Task: estimate the r2SCAN+rVV10 result for AgTeS2 (#31).
Answer: shear modulus 14.8 GPa, Young modulus 38.7 GPa, transverse contraction ratio 0.31, ρ_calc 5.19 g/cm³, hydrostatic bulk modulus 31.4 GPa and universal anisotropy index A^U 2.7

Q: What does r²SCAN give for AlCu2Sr (#194)?
A: The ρλ figure of merit along the worst transport axis is 40.9 ×10⁻¹⁶ Ω m².

Task: estimate the r2SCAN+rVV10 result for Bi2InMg2 (#127).
Answer: theoretical electronic band gap 0.00 eV

Q: What does r2SCAN+rVV10 give for C9H14Br2N4 (#11)?
A: The pressure derivative of the band gap is -52.7 meV/GPa, the theoretical hydrostatic deformation potential of the gap (dE_g/dlnV) is 0.68 eV, the theoretical direct-gap volume deformation potential a_V is 0.68 eV and the hydrostatic bulk modulus is 13.0 GPa.

Task: estimate the r2SCAN+U result for UNaK2Cl6 (#14).
Answer: occupied Cl 3p band center relative to the valence band maximum -4.07 eV

Q: What does r2SCAN+rVV10 give for SbTeI (C2/m)?
A: The EFG V_zz (Sb) is -15.7 ×10²¹ V/m², the EFG asymmetry (Sb) is 0.11, the modulus of the antimony nuclear quadrupole coupling e²Qq/h is 206 MHz, the frequency of the uppermost Sb NQR line is 61.6 MHz, the EFG V_zz (Te) is 20.6 ×10²¹ V/m² and the EFG asymmetry (Te) is 0.53.

Task: estimate the r²SCAN result for PtPd4Nb5 (#123).
Answer: ε_1 at 633 nm -15 and optical dielectric constant (imaginary part, 633 nm) 26

Q: What does r2SCAN+U+rVV10 give for VCl2F2 (#13)?
A: The EFG V_zz (V) is 10.3 ×10²¹ V/m², the EFG asymmetry (V) is 0.31, the modulus of the vanadium nuclear quadrupole coupling e²Qq/h is 12.9 MHz, the frequency of the uppermost V NQR line is 2.75 MHz, the EFG V_zz (Cl) is 9.23 ×10²¹ V/m² and the EFG asymmetry (Cl) is 0.32.

Task: estimate the r²SCAN result for Mg2Sr2GeSi (#187).
Answer: conduction-band effective mass parallel to the ab plane 0.16 m0 and electron mass parallel to the c-axis 0.85 m0

Task: estimate the r2SCAN+rVV10 result for Be2(BO3)(OH)·H2O (#9).
Answer: mean Bader atomic volume of beryllium 1.3 Å³, mean Bader atomic volume of hydrogen 1.7 Å³, mean Bader atomic volume of boron 1.7 Å³ and mean Bader atomic volume of oxygen 15.6 Å³

Task: estimate the r²SCAN result for ZnLiP3O9 (#19).
Answer: shortest P–O distance 1.48 Å, shortest Li–O distance 2.02 Å and shortest Zn–O distance 2.06 Å

Task: estimate the r²SCAN result for RhAcRbO3 (#12).
Answer: largest spin magnetic moment in an atom-centered sphere 0.56 Bohr magnetons

Q: What does r²SCAN give for NpRu2RhB2 (Cmmm)?
A: The DOS(E_F) is 0.52 per eV per atom.

Task: estimate the r²SCAN result for RuScLaSi2 (#119).
Answer: EFG V_zz (Si) -3.66 ×10²¹ V/m² and EFG asymmetry (Si) 0.30

Q: What does r²SCAN give for CaY2Se3 (Immm)?
A: The shortest Y–Se distance is 2.89 Å and the shortest Ca–Se distance is 2.90 Å.

Q: What does r2SCAN+rVV10 give for Tl5At2F3 (C2/m)?
A: The energy above hull (E_hull) is 32 meV/atom, the ρ_calc is 8.81 g/cm³ and the ΔE_f with SOC is -1.229 eV/atom.

Q: What does r²SCAN give for Al8NiZr2 (#123)?
A: The average net Bader charge per Zr atom is 0.86 e, the average net Bader charge per Ni atom is -3.71 e and the average net Bader charge per Al atom is 0.25 e.

Task: estimate the GW (G0W0 from r2SCAN) result for NbGaSr2O6 (#87).
Answer: theoretical direct band gap 5.46 eV, quasiparticle weight at the valence band maximum 0.76, quasiparticle weight at the conduction band minimum 0.80, theoretical band gap with SOC 5.42 eV and theoretical direct band gap with SOC 5.42 eV
Measurements on it find a band gap of 3.8 eV (powder, diffuse reflectance).

Task: estimate the r2SCAN+rVV10 result for In2ZnTe3Se (#1).
Answer: elastic stiffness C44 24.5 GPa, elastic stiffness C55 24.3 GPa, elastic stiffness C66 27.5 GPa, elastic stiffness C14 0.1 GPa, elastic stiffness C15 3.2 GPa and elastic stiffness C16 -3.5 GPa

Q: What does r2SCAN+U give for Cu3Co9O16 (C222)?
A: The volume is 9.3 Å3/atom.

Q: What does r2SCAN+U give for MnCmGe2O7 (#67)?
A: The net magnetic moment is 0.00 μB per formula unit.

Task: estimate the HSE06 result for C17H14N2O4 (#2).
Answer: theoretical electronic band gap 3.13 eV

Q: What does r²SCAN give for InNiPt2 (#139)?
A: The volume-specific absorption cross-section σ_abs/V of a small sphere in H₂O (400–700 nm) is 16 μm²/μm³ and the volume-specific absorption cross-section σ_abs/V of a small sphere in H₂O (700–1350 nm) is 5.3 μm²/μm³.

Task: estimate the r2SCAN+rVV10 result for Ca2PbSe3 (Immm).
Answer: average net Bader charge per Ca atom 1.50 e, average net Bader charge per Pb atom 0.96 e and average net Bader charge per Se atom -1.32 e